Computed values

DFT (PBEsol) run on tetragonal ScInN2 (I41/amd, No. 141), at 7.5 GPa finished: lowest Γ-point phonon frequency excluding acoustic modes (imaginary reported as negative) = 145.5 1/cm, direction-averaged lattice contribution to the thermal conductivity at 300 K = 16.84 W/m-K, lattice thermal conductivity perpendicular to the c axis at 300 K = 17.44 W/m-K, lattice thermal conductivity κL along c at 300 K = 15.64 W/m-K, κl,avg (300 K, no isotope scattering) = 16.85 W/m-K
DFT (PBEsol) run on W3Ta (Ama2) finished: lowest Γ-point phonon frequency excluding acoustic modes (imaginary reported as negative) = 104.0 1/cm, electron-phonon mass enhancement parameter λ = 0.498, electron mean free path (EMFP) at 300 K = 4.693 nm
r2SCAN meta-GGA run on rhombohedral Cs2Na2HgP2 (R-3m, No. 166) finished: lowest Γ-point phonon frequency excluding acoustic modes (imaginary reported as negative) = 36.76 1/cm
MEAM (force field) run on tetragonal Ti3Pd5 (P4/mmm, No. 123), -0.8% biaxial strain in the (110) plane finished: lowest Γ-point phonon frequency excluding acoustic modes (imaginary reported as negative) = 79.45 1/cm
DFT (PBEsol) run on wurtzite ZnO, +1% uniaxial strain along [1-100], other dimensions held finished: lowest Γ-point phonon frequency excluding acoustic modes (imaginary reported as negative) = 89.69 1/cm
PBEsol+D3(BJ)-ATM run on AuAgCl6 (R-3) finished: lowest Γ-point phonon frequency excluding acoustic modes (imaginary reported as negative) = 57.08 1/cm
MACE-MPA-0 (machine-learned potential) run on trigonal Al3NPAs (P3m1, No. 156) finished: lowest Γ-point phonon frequency excluding acoustic modes (imaginary reported as negative) = 83.44 1/cm
r2SCAN meta-GGA run on Ba2ZrPbO6 (Fm-3m) finished: lowest Γ-point phonon frequency excluding acoustic modes (imaginary reported as negative) = -78.69 1/cm, mean high-frequency relative permittivity = 4.730, zero-frequency electronic refractive index (directional average) = 2.175, birefringence (ne − no) = 0.000
MACE-MPA-0+D3(BJ) (machine-learned potential) run on tetragonal Be2CdHgSe4 (I-4, No. 82) finished: lowest Γ-point phonon frequency excluding acoustic modes (imaginary reported as negative) = 47.71 1/cm
SevenNet-0 (machine-learned potential) run on tetragonal IrIn2 (I4/mcm, No. 140) finished: lowest Γ-point phonon frequency excluding acoustic modes (imaginary reported as negative) = 46.90 1/cm
DFT (PBEsol) run on rhombohedral Ge5Si3 (R3m, No. 160), -1.2% uniaxial strain along [11-20] finished: lowest Γ-point phonon frequency excluding acoustic modes (imaginary reported as negative) = 56.35 1/cm
PBEsol+D3(BJ) run on hexagonal CsLiSe (P-6m2, No. 187) finished: lowest Γ-point phonon frequency excluding acoustic modes (imaginary reported as negative) = 85.91 1/cm
MACE-MPA-0 (machine-learned potential) run on orthorhombic RuAl2 (Fddd, No. 70), +0.75% uniaxial strain along [010] finished: lowest Γ-point phonon frequency excluding acoustic modes (imaginary reported as negative) = 127.3 1/cm
HSE06 hybrid DFT run on tetragonal Ta2PdSb3 (P-4m2, No. 115), on the lattice of Zr2PdSb3 finished: lowest Γ-point phonon frequency excluding acoustic modes (imaginary reported as negative) = 67.19 1/cm
r2SCAN meta-GGA run on rhombohedral La2CoSn (R3m, No. 160) finished: lowest Γ-point phonon frequency excluding acoustic modes (imaginary reported as negative) = 81.42 1/cm
HSE06 hybrid DFT run on TiTa4 (R-3m), -1.2% biaxial strain in the (0001) plane finished: lowest Γ-point phonon frequency excluding acoustic modes (imaginary reported as negative) = 79.33 1/cm
HSE06 hybrid DFT run on cubic RhPdCuAl (F-43m, No. 216), at 6 GPa finished: lowest Γ-point phonon frequency excluding acoustic modes (imaginary reported as negative) = 192.8 1/cm
PBE0 run on GdAsO4 (I41/amd), +3.38% shear strain between [110] and [001] finished: lowest Γ-point phonon frequency excluding acoustic modes (imaginary reported as negative) = 98.93 1/cm
PET-OMat-S (machine-learned potential) run on tetragonal AuZn2AlTe4 (I-42m, No. 121) finished: lowest Γ-point phonon frequency excluding acoustic modes (imaginary reported as negative) = 28.80 1/cm
r2SCAN meta-GGA run on tetragonal SrMoO4 (I41/amd, No. 141) finished: lowest Γ-point phonon frequency excluding acoustic modes (imaginary reported as negative) = 61.50 1/cm, direction-averaged lattice contribution to the thermal conductivity at 300 K = 3.540 W/m-K, lattice thermal conductivity perpendicular to the c axis at 300 K = 3.111 W/m-K, lattice thermal conductivity κL along c at 300 K = 4.399 W/m-K, κl,avg (300 K, no isotope scattering) = 3.558 W/m-K; vs experiment: SrMoO4 (I41/a): thermal conductivity 4.2 W/(m K) (in the basal plane, 300 K); SrMoO4 (tetragonal, I41/a): thermal conductivity 4.2 W/(m K) (single crystal, along c, 300 K)
HSE06 hybrid DFT run on tetragonal SrPdSi3 (I4mm, No. 107) finished: lowest Γ-point phonon frequency excluding acoustic modes (imaginary reported as negative) = 128.2 1/cm
MACE-MPA-0 (machine-learned potential) run on Cu2ZnGeTe4 (I-42m) finished: lowest Γ-point phonon frequency excluding acoustic modes (imaginary reported as negative) = 50.96 1/cm
r2SCAN meta-GGA run on trigonal Lu2O2Te (P-3m1, No. 164), +1% biaxial strain in the (10-10) plane finished: lowest Γ-point phonon frequency excluding acoustic modes (imaginary reported as negative) = 96.55 1/cm
HSE06 hybrid DFT run on orthorhombic Sc2FeRuIn2 (Amm2, No. 38), +3.6% uniaxial strain along [100] finished: lowest Γ-point phonon frequency excluding acoustic modes (imaginary reported as negative) = 103.7 1/cm